DFT results

Within DFT-LDA, GeBi2Te4 (R-3m) is found to have a calculated widest gap near the Fermi level of 0.452 eV and a calculated gap between filled and empty levels of 0.452 eV. Measurements on it find a band gap of 0.2 eV (0 K).
MgSnO$_{2}$ (Pm, #6) was studied in rev-vdW-DF2, where its lattice constant a equals 6.587 Å, its lattice constant b equals 4.092 Å and its lattice constant c equals 7.113 Å.
Within DFT (PBEsol), TaNb$_{3}$C$_{2}$N$_{2}$ (Pm, #6) is found to have a density of states within about 0.4 eV of the Fermi level of 0.482 states/eV per atom.
Neutral In$_{\mathrm{P}}$ (next to 2 Al, 1 Ga and 1 In) in InGaAlP$_{3}$ (Cm, #8) (under +1.6% of biaxial strain in the (100) plane (on the ordered crystal's own axes), 36-atom cell) was studied in DFT (PBEsol) (remark: doubtful: the moment doesn't fit the electron count, so bands are partly filled on this k-mesh), where its net spin moment of the cell equals 1.821 μB and its largest spin moment on one atom equals 0.279 μB.
The (101) surface plane of MnSn$_{2}$ (I4/mcm, #140) (6.2 Å film) was studied in CHGNet 0.3.0 (machine-learned potential), where its surface energy equals 0.5 J/m².
Within SevenNet-l3i5 (machine-learned potential), the (001) surface of Fe4Co (I4/mmm) (7.1 Å film) is found to have a surface energy of 3.2 J/m².
NbCo$_{2}$Al (P4/mmm, #123) was studied in DFT (PBEsol) (remark: doubtful: it includes the strain energy of another functional's geometry), where its formation energy equals -0.3 eV per atom.
Within r2SCAN meta-GGA, a (110)-cut slab of KCl (about 9 Å thick, with Na for the outermost K) is found to have an electron affinity of 1.7 eV.
NaAg$_{3}$I$_{4}$ (P$\bar{4}$3m, #215) was studied in r2SCAN meta-GGA, where its electron effective mass equals 0.25 electron masses.
The (100) surface plane of Ga$_{3}$Al$_{2}$As$_{5}$ (Imm2, #44) (8.1 Å film) was studied in RPBE, where its calculated smallest direct gap equals 1.207 eV. As measured, Al0.40Ga0.60As (alloy, F-43m) has a band gap of 1.92 eV (film, 296 K, band-edge photoluminescence peak energy, composition by AES).
Within DFT (PBE), neutral Va$_{\mathrm{Hf}}$ (site 1 of 3) in Hf$_{3}$Zr$_{2}$C$_{2}$N$_{3}$ (Cm, #8) (30-atom cell, from the pure elements) is found to have a formation energy of 5.0 eV.
Cd$_{\mathrm{Al}}$ in PtCuAl$_{4}$ (I422, #97) (1 in 16) was studied in DFT-LDA, where its density of states within about 0.4 eV of the Fermi level equals 0.356 states/eV per atom.
Within PET-OMAD-S (machine-learned potential), zinc-blende InN is found to have a bulk modulus of 130 GPa. In the lab, InN (wurtzite, P63mc) shows a bulk modulus of 125.5 GPa (fitted with unusually high pressure derivative 12.7, angle-dispersive X-ray diffraction).
Within DFT (PBE), the (010) surface plane of TaNbO$_{5}$ (Cm, #8) (7.7 Å film) is found to have a calculated smallest direct gap of 2.882 eV.
A (001)-cut slab of PbTe (about 10 Å thick, with Cd for the outermost Pb) was studied in DFT (PBEsol) (remark: doubtful), where its density of states within about 0.2 eV of the Fermi level equals 0.444 states/eV per atom.
Mg$_{\mathrm{Zn}}$ (site 2 of 3) in Cd$_{2}$Zn$_{3}$S$_{5}$ (Cm, #8) (1 in 9) was studied in PW91 (remark: doubtful: it includes the strain energy of another functional's geometry), where its substitution energy equals -1.4 eV.
In$_{2}$O$_{3}$ (C2/m, #12) was studied in AM05, where its calculated band gap equals 0.6 eV. Experimentally, In2O3 (Ia-3) has an optical gap of 3.75 eV (undoped).
Within DFT (PBEsol), neutral Va$_{\mathrm{S}}$ in a sheet of WMo$_{2}$S$_{6}$ (36-atom cell, from the pure elements) is found to have a formation energy of 3.0 eV.
Cl$_{\mathrm{S}}$ (next to 3 Mo) in WMoS$_{4}$ (P$\bar{6}$m2, #187) (6.25% Cl) was studied in r2SCAN+D3(BJ), where its lattice constant a equals 3.176 Å, its lattice constant c equals 12.36 Å, its mean distance from the doped site to its 3 nearest neighbours equals 2.528 Å and its change in volume per atom equals 0.449 %.
InBN$_{2}$ (Cm, #8) was studied in DFT (PBE), where its calculated band gap equals 0.2 eV.
The (010) surface plane of In$_{4}$GaAlN$_{6}$ (Cm, #8) (10.2 Å film) was studied in MACE-MPA-0 (machine-learned potential), where its surface energy equals 1.4 J/m².
Within r2SCAN meta-GGA, MgCrO$_{4}$ (I4$_{1}$/amd, #141) is found to have a lattice constant a of 6.637 Å, a lattice constant c of 6.130 Å, a density of 3.451 g/cm³, a mean distance to the nearest neighbour of 1.724 Å and a shortest distance between two atoms of 1.654 Å.
Within r2SCAN meta-GGA, KPbP (Imma) (remark: doubtful: the cell and its end members may not have kept one structure) is found to have an energy of mixing from KPb2 and KP2 in the Fd-3m structure of -67.61 meV/atom.
Cd$_{\mathrm{Bi}}$ in CuAu-type NaBi (1 in 16) was studied in PBE+D3(BJ) (remark: doubtful), where its substitution energy equals 0.5 eV.
Pt$_{\mathrm{Ag}}$ (site 1 of 2) in 4H hexagonal Ag (2.78% Pt) was studied in DFT (PBE) (remark: doubtful), where its density of states within about 0.4 eV of the Fermi level equals 0.293 states/eV per atom.
A neutral As vacancy (site 3 of 3) in In5As3Sb2 (Cm) (30-atom cell, from the pure elements) was studied in DFT (PBEsol), where its formation energy equals 2.0 eV.
Within DFT (PBEsol), BaSrZnAs$_{2}$ (P3m1, #156) is found to have a bulk modulus of 39 GPa.
Neutral Va$_{\mathrm{Zn}}$ (site 2 of 3) in MgZn$_{3}$O$_{4}$ (P3m1, #156) (32-atom cell) was studied in DFT (PBE) (remark: doubtful: the moment doesn't fit the electron count, so bands are partly filled on this k-mesh), where its net spin moment of the cell equals 1.846 μB and its largest spin moment on one atom equals 0.331 μB.
α-PbO2-type TiO$_{2}$ was studied in DFT (PBE), where its calculated band gap equals 2.6 eV. As measured, TiO2 (Pbcn) has a band gap of 3.18 eV (powder, nanostructure, valence-loss EELS and UV-VIS diffuse reflectance).
A neutral Sc vacancy in ScInO3 (P63/mmc) (30-atom cell, from the pure elements) was studied in SevenNet-0+D3(BJ) (machine-learned potential), where its formation energy equals 14.0 eV.
Within PBE0@PBE, a freestanding sheet of AlIn$_{3}$Se$_{4}$ (P1, #1) (4 layers) (remark: doubtful) is found to have an electron affinity of 3.4 eV.
Within DFT (PBEsol), B substituting for C in β-K2CO3 (C2/c) (25% B) is found to have a calculated widest gap near the Fermi level of 3.726 eV and a calculated gap between filled and empty levels of 0.000 eV.